With r2SCAN, we obtain for ScCuTe2 (P3m1) a calculated band-gap energy of 0.44 eV.

Calculations on a (100)-oriented surface of ZrO2 (P4_2/nmc) (d_slab = 7.2 Å) with HSE06 yield a calculated band-gap energy of 5.10 eV. Measurements on bulk ZrO2 (tetragonal, P42/nmc) find a band gap of 5.78 eV (direct).

With HSE06@PBE, we obtain for an atomically thin sheet of TlF-I (4-layer stack) a calculated band-gap energy of 3.89 eV.

With LDA, we obtain for rutile SnO2 (P4_2/mnm) a calculated band-gap energy of 0.98 eV. Experimentally, it has a band gap of 3.7 eV (n-type).

Calculations on face-centered cubic Th with r2SCAN yield a calculated band-gap energy of 0.00 eV. Experimentally, it has a band gap of 0 eV (a metal, no gap).

Calculations on In2Ga2AlSb5 (R3m) with PBE yield a calculated band-gap energy of 0.00 eV.

Calculations on a (10-10) surface slab of TaNbN2 (approx. thickness 10 Å, C instead of the outermost N) with PBE yield a calculated band-gap energy of 0.00 eV.

Calculations on the (110) surface of zinc-blende GaAs (F-43m) (10.1 Å film) with HSE06@PBE yield a calculated band-gap energy of 1.31 eV. When bulk GaAs (cubic, F-43m) is measured, the band gap is 1.42 eV (direct).

Calculations on a (001)-oriented surface of rock-salt AgCl (d_slab = 13.6 Å) with TPSS yield a calculated band-gap energy of 1.10 eV. Experiment gives bulk AgCl (Fm-3m) a band gap of 3.25 eV (0 K, indirect).

Calculations on a sheet of MoSTe (R3m) (1 layer) with HSE06@PBE yield a calculated band-gap energy of 1.62 eV.

With PBEsol, we obtain for a (100) film of Ni2Ag3 (about 8 Å thick, with Cu for the outermost Ag) a calculated band-gap energy of 0.00 eV.

Calculations on HfZrMo2W2 (Imm2) with PBE yield a calculated band-gap energy of 0.00 eV.

With LDA, we obtain for an atomically thin sheet of α-SnS (Pnma) (number of layers: 1) a calculated band-gap energy of 1.47 eV. In the lab, SnS (orthorhombic monolayer, Pnma) shows an optical gap of 1.4 eV (monolayer, UV-visible absorption).

With HSE06, we obtain for a (11-20)-oriented surface of Zn2SSe (R3m) (d_slab = 4.0 Å) a calculated band-gap energy of 3.67 eV.

With mBJ, we obtain for Ca4Ti2SiGeO12 (I4/mmm) a calculated band-gap energy of 2.84 eV.

With rSCAN, we obtain for a (100)-oriented surface of In2AlSb3 (I-4m2) (d_slab = 4.5 Å) a calculated band-gap energy of 1.31 eV.

With HSE06, we obtain for an atomically thin sheet of GaS (R-3m) (2-layer stack) a calculated band-gap energy of 2.91 eV. As measured, GaS (3-layer polytype, R-3m) has a band gap of 2.55 eV (film, room-temperature photoluminescence).

With LDA, we obtain for zinc-blende SiGe (F-43m) a calculated band-gap energy of 0.50 eV. Experimentally, Si0.5Ge0.5 (alloy, amorphous) has an optical gap of 1.43 eV (film, hydrogenated a-Si,Ge:H, about 50 at.% Ge, magnetron sputtered, Tauc plot).

Calculations on an atomically thin sheet of In2Ga2SSe3 (Cm) (2-layer stack) with PBE0@PBE yield a calculated band-gap energy of 2.62 eV.

With PBE, we obtain for BiSb5Ni6 (R32) a calculated band-gap energy of 0.00 eV.

With r2SCAN, we obtain for In2PAs (R3m) a calculated band-gap energy of 0.27 eV.

With WC, we obtain for InGaO3 (R3c) a calculated band-gap energy of 1.57 eV. Measurements on InGaO3 (β-Ga2O3 type, C2/m) find a band gap of 3.3 eV (approximate).

With LDA, we obtain for a (010)-oriented surface of löllingite (FeAs2) (d_slab = 17.6 Å) (remark: doubtful) a calculated band-gap energy of 0.00 eV. Measurements on bulk FeAs2 (marcasite, Pnnm) find a band gap of 0.2 eV (single crystal, electrical resistivity).

With vdW-DF-cx, we obtain for ZrGa3 (I4/mmm) a calculated band-gap energy of 0.00 eV.